DFT results

Within HSE06, ZrCu2Zn in Fm-3m is found to have a volume per atom of 14.9 Å³/atom. As measured, it has a volume of 14.75 Å³/atom (diffraction).

Within MS2, AsGa₃P₂ in P3m1, trigonal is found to have a volume per atom of 21.4 Å³/atom.

Within r2SCAN+D3(BJ), AlAs₂In₃P₂ in Amm2, orthorhombic (ε_[001] = +1.5%, uniaxial) is found to have a volume per atom of 25.4 Å³/atom.

PdRh2Pt in I-4m2 was studied in TM, where its volume per atom equals 14.3 Å³/atom.

Within PET-MAD-S 1.6 (machine-learned potential), GaN in P4₂/mnm, tetragonal is found to have a volume per atom of 11.9 Å³/atom. As measured, GaN (P63mc) has a volume of 11.52 Å³/atom (diffraction).

Within HSE06, AlAsGaSb in Pmc2₁, orthorhombic (biaxially strained by +0.5% in the (100) plane) is found to have a volume per atom of 26.1 Å³/atom.

GaLa₂Si₃ in Pmm2, orthorhombic was studied in mBEEF, where its volume per atom equals 21.7 Å³/atom.

Within PET-OMat-S (machine-learned potential), CuPdPt₂ in P4/mmm, tetragonal is found to have a volume per atom of 14.6 Å³/atom.

BaPbTe2 in R-3m was studied in PBEsol, where its volume per atom equals 37.6 Å³/atom.

Within PBEsol, AlBGa₂P₄ in R3m, rhombohedral is found to have a volume per atom of 18.0 Å³/atom.

BeS₂SeTeZn₃ in Amm2, orthorhombic was studied in PET-OMat-S+D3(BJ) (machine-learned potential), where its volume per atom equals 20.7 Å³/atom.

Within PBEsol, S₅TeZn₆ in Cm, monoclinic (ε_[010] = +2%, uniaxial) is found to have a volume per atom of 20.7 Å³/atom.

Ca3SiO in Imma (-3.6% uniaxial strain along [010]) was studied in PBEsol, where its volume per atom equals 19.8 Å³/atom. In experiments on unstrained Ca3SiO (Pnma), the volume is 20.98 Å³/atom (diffraction).

Within PBEsol, Hg₃S₈Zn₅ in P3m1, trigonal is found to have a volume per atom of 21.4 Å³/atom.

Within OFR2, Ni₂SnTi in Fm3̄m, cubic is found to have a volume per atom of 13.8 Å³/atom. When Ni2SnTi (Fm-3m) is measured, the volume is 14.11 Å³/atom (diffraction).

Within r2SCAN+D4, FH₂K₃ in I4/mmm, tetragonal is found to have a volume per atom of 20.7 Å³/atom.

ScPd4Au in F-43m was studied in r2SCAN, where its volume per atom equals 16.6 Å³/atom.

Within r2SCAN, TiMo5IrAg in Pmm2 is found to have a volume per atom of 15.6 Å³/atom.

Within r2SCAN, orthorhombic MgN₂Si in Pna2₁, orthorhombic is found to have a volume per atom of 10.6 Å³/atom.

Within PET-OMat-S (machine-learned potential), CuSbTe in C2/c is found to have a volume per atom of 25.2 Å³/atom.

Within HSE06, Ag₂Ga₂SSe₃ in C2, monoclinic is found to have a volume per atom of 24.2 Å³/atom.

Within vdW-DF3-opt2, BeCd₃Se₄ in I4̄2m, tetragonal is found to have a volume per atom of 25.4 Å³/atom.

Within PBEsol, HfV₁₀Zr in C2/m, monoclinic (biaxially strained by -1.6% in the (001) plane) is found to have a volume per atom of 14.2 Å³/atom.

C₆Ta₅W in C222, orthorhombic was studied in r2SCAN, where its volume per atom equals 13.7 Å³/atom.